First-principles data

Task: estimate the LDA result for ordered GaP0.5As0.5 (P3m1) (P3m1 ordering, 33% unlike pairs).
Answer: formation energy -0.36 eV/atom

Q: What does PET-OMAD-S (machine-learned potential) give for YGa2Al3N6 (P3m1)?
A: The formation energy is -1.10 eV/atom.

Task: estimate the PET-OMat-S (machine-learned potential) result for GeZnSSe (P-6m2) (remark: doubtful: it includes the strain energy of another functional's geometry).
Answer: formation energy -0.23 eV/atom

Task: estimate the RPBE result for M-type LuTaO4 (C2/c).
Answer: formation energy -3.12 eV/atom

Task: estimate the PBEsol result for NaHF2 (sodium hydrogen difluoride) (R-3m).
Answer: formation energy -2.29 eV/atom
Measurements on NaHF2 (R-3m) find a formation enthalpy of -920.5 kJ/mol (298.15 K, evaluated thermochemical table).

Task: estimate the rSCAN result for Hg3S2Se (P3m1).
Answer: formation energy -0.22 eV/atom

Task: estimate the PBE result for Sr2CaTeO6 (C2/m) (remark: doubtful: it includes the strain energy of another functional's geometry).
Answer: formation energy -2.38 eV/atom

Task: estimate the PBE result for CoAgB2 (Amm2).
Answer: formation energy 0.30 eV/atom

Q: What does PET-OMat-S (machine-learned potential) give for Y2AlN3 (R3)?
A: The formation energy is -1.41 eV/atom.

Task: estimate the PBEsol result for antiperovskite CdCNi3 (remark: doubtful: it includes the strain energy of another functional's geometry).
Answer: formation energy -0.01 eV/atom

Task: estimate the rev-vdW-DF2 result for InB2N3 (Fmm2).
Answer: formation energy -0.62 eV/atom

Q: What does r2SCAN give for CaCdZn6S8 (P-42m) (remark: doubtful: it includes the strain energy of another functional's geometry)?
A: The formation energy is -1.05 eV/atom.

Q: What does PBE give for fluorite titanium dioxide?
A: The formation energy is -2.76 eV/atom.
As measured, TiO2 (phase not stated) has a formation enthalpy of -944.7 kJ/mol (298 K).

Task: estimate the PBEsol result for a sheet of BiScSeTe2.
Answer: formation energy -0.77 eV/atom

Task: estimate the PBEsol result for vacancy-ordered double perovskite cesium tin(IV) chloride.
Answer: formation energy -1.59 eV/atom

Task: estimate the PBE result for Na2H2PCl (Pm).
Answer: formation energy -0.61 eV/atom

Q: What does PBEsol give for ordered In0.75Ga0.25As (P-43m) (remark: doubtful: it includes the strain energy of another functional's geometry)?
A: The formation energy is -0.20 eV/atom.

Q: What does PBE give for Ag6SiMoO8 (R3)?
A: The formation energy is -1.05 eV/atom.

Task: estimate the BLYP result for CsMn2B2 (I4/mmm) (remark: doubtful: it includes the strain energy of another functional's geometry).
Answer: formation energy 0.06 eV/atom

Q: What does PBE+D3(BJ) give for AlB3N4 (C2/m)?
A: The formation energy is -0.93 eV/atom.

Task: estimate the PBEsol result for CoFeCr4S8 (F-43m) (remark: not the ground state; doubtful).
Answer: formation energy -0.61 eV/atom

Q: What does PBE give for Sc3Ni6Bi2Sb3 (Pmmn)?
A: The formation energy is -0.40 eV/atom.

Q: What does rVV10 give for In4Sb3N (P-43m)?
A: The formation energy is 0.13 eV/atom.

Task: estimate the AM05 result for TiMoCN (R3m).
Answer: formation energy -0.80 eV/atom

Task: estimate the rev-vdW-DF2 result for BSb (boron antimonide) (P-6m2).
Answer: formation energy 0.88 eV/atom

Q: What does WC give for Mn5Sn3 (P63/mcm) (remark: doubtful: it includes the strain energy of another functional's geometry)?
A: The formation energy is 0.22 eV/atom.

Task: estimate the rev-vdW-DF2 result for AuGaO2 (P4mm).
Answer: formation energy -0.41 eV/atom

Q: What does PBEsol give for PbAl2SnO6 (R32)?
A: The formation energy is -2.04 eV/atom.

Task: estimate the PET-OMat-S (machine-learned potential) result for LaNi2P2 (I4/mmm).
Answer: formation energy -1.01 eV/atom

Task: estimate the PBE+D3(BJ) result for RbKO8Br2 (R3m) (remark: doubtful).
Answer: formation energy -0.44 eV/atom

Q: What does LDA give for CdHgSSe (R3m)?
A: The formation energy is -0.39 eV/atom.

Q: What does MACE-MPA-0 (machine-learned potential) give for TaGeC2 (P3m1) (P3m1 ordering, 38% unlike pairs)?
A: The formation energy is 0.24 eV/atom.